InAg₂Mg₂(100) slab (P4/mbm), 7.5 Å film by PBEsol -> vacuum work function 3.90 eV
Pb₃SSeTe (C2/m) by r²SCAN (remark: doubtful) -> CBM effective mass 0.18 m₀
Mn₂CrSi(110) slab (Fm3̄m), 5.9 Å film by PBEsol (remark: doubtful) -> vacuum work function 4.92 eV
HfSn3S8 (Pm) by DD-PBE0 -> calculated largest spacing between adjacent energy levels near the Fermi level 1.110 eV, calculated HOMO-LUMO energy gap ΔEHL 1.110 eV
PbB₂Se₄(100) slab (I422), 7.4 Å film by HISS+SOC -> ionization energy 6.39 eV
CuRh₃(112̄0) slab (R3̄m), 4.0 Å film by HSE06 (remark: doubtful: it includes the strain energy of another functional's geometry) -> surface energy per unit area 2.19 J m-2
Pt₁₂ScMg₃ (P4/mmm) by PBEsol -> mean density of states in a window of roughly ±0.4 eV centred on EF 0.743 states/eV per atom
CuIrMg₄ (P4/mmm) by PBEsol -> heat of formation -0.14 eV atom⁻¹
Co3Pd (Pm-3m) by PBEsol -> heat of formation 0.08 eV atom⁻¹
TaNa₂CsS₄(100) slab (I4̄2m), 14.4 Å film by PBEsol -> surface energy per unit area 0.22 J m-2
cupric molybdate-III by PBEsol+DMFT (remark: not the ground state) -> calculated band gap 2.38 eV
trigonal GST427, substitutional Bi impurity at the Te site (BiTe) (site 4 of 4), 1 in 28 by r2SCAN+rVV10 -> substitutional energy 0.94 eV
B8N3P4As (Pmm2), Zn substituting for B (site 1 of 6), 6.25% Zn by r²SCAN -> calculated HOMO-LUMO energy gap ΔEHL 0.000 eV
AlPd₈(001) slab (I4/mmm), 3.9 Å film by r²SCAN -> vacuum work function 4.94 eV
AlHgZn₂Sr₂ (P6̄m2) by PET-MAD-S 1.6 (machine-learned potential) -> elastic constant C44 21.60 GPa, highest zone-center phonon frequency of the computed cell 203.6 cm^-1, VRH Poisson's ratio 0.291, longitudinal sound velocity vl (polycrystalline) 3.210 km s⁻¹, polycrystalline transverse sound velocity 1.743 km s⁻¹, elastic Debye temperature θD 194.5 K
gamma-Si3N4 (Fd-3m) by HSE06 -> average volume per atom 8.2 A^3/atom [experiment: Si3N4 (P63/m): volume 10.39 Å³/atom (200 K, diffraction)]
Y₂OBr₂ (C2/m) by r2SCAN+D3(BJ) -> cell parameter a 19.84 Å, lattice parameter b 3.888 Å, cell parameter along the c axis 6.634 Å, density 4.618 g/cm^3, avg. NN distance rNN 2.486 Å, conventional unit-cell parameter β 96.28 deg
Ag₂YBa(110) slab (P4/mmm), 5.3 Å film by LDA -> vacuum work function 2.01 eV
Al₈IrTi₂ (P4/mmm) by PBEsol+D3(BJ)-ATM -> average volume per atom 15.4 A^3/atom
Sn5S6Se4 (Cm), In substituting for Sn (next to 6 S), 1 in 10 by HSE06+D3(BJ) -> substitutional energy 0.83 eV
stannite CdCu₂GeTe₄, substitutional Sn impurity at the Te site (SnTe), 1 in 16 by MACE-MPA-0 (machine-learned potential) -> substitutional energy 0.99 eV
ordered Mg₀.₅Hg₀.₅Se (Cm) by r²SCAN -> Hill-averaged shear modulus GH 15.59 GPa, Hill Young's modulus EH 42.34 GPa, VRH Poisson's ratio 0.358, longitudinal sound velocity vl (polycrystalline) 3.511 km s⁻¹, polycrystalline transverse sound velocity 1.652 km s⁻¹, elastic Debye temperature θD 182.7 K
Bi₄BaO₆Br₂ (I4/mmm), neutral Bi vacancy (VBi) (site 2 of 2), 26-atom cell by rVV10 -> mean density of states in a window of roughly ±0.4 eV centred on EF 0.486 states/eV per atom
titanium(IV) oxide (P6₂22) by LDA -> heat of formation -3.18 eV atom⁻¹ [experiment: TiO2 (phase not stated): formation enthalpy -218 kcal/mol (298 K)]
Ge2HfTiO6 (R3m), neutral O vacancy (site 1 of 2), 40-atom cell, from the pure elements by HSE06 (remark: doubtful: it includes the strain energy of another functional's geometry) -> formation enthalpy 5.28 eV
Cu3VS2Te2 (Cmm2), Zn substituting for Cu (site 2 of 2), 1 in 12 by PBEsol -> calculated largest spacing between adjacent energy levels near the Fermi level 0.326 eV, calculated HOMO-LUMO energy gap ΔEHL 0.000 eV
Sn₄Au₃, (100)-oriented film, about 8 Å thick (on the ordered crystal's own axes) by r²SCAN -> mean density of states in a window of roughly ±0.2 eV centred on EF 0.483 states/eV per atom
BiCaS₂Br (C2/m) by HSE06 -> calculated smallest direct gap 2.876 eV
Zn₇Ir₃ (C2/m) by r²SCAN -> average volume per atom 13.6 A^3/atom
Ir₇Ru (Fm3̄m), neutral Ru on the Ir site (RuIr) (next to 12 Ir), 32-atom cell by PBEsol -> mean density of states in a window of roughly ±0.4 eV centred on EF 0.938 states/eV per atom
BiInAu₄Sb₂ (I4/mmm), substitutional Ag impurity at the Bi site (AgBi), 1 in 4 by HSE06 -> mean density of states in a window of roughly ±0.4 eV centred on EF 0.421 states/eV per atom
ZnCd₂S₂Te (Cm), neutral Te vacancy (VTe), 36-atom cell by HSE06 -> calculated largest spacing between adjacent energy levels near the Fermi level 1.890 eV, calculated HOMO-LUMO energy gap ΔEHL 1.890 eV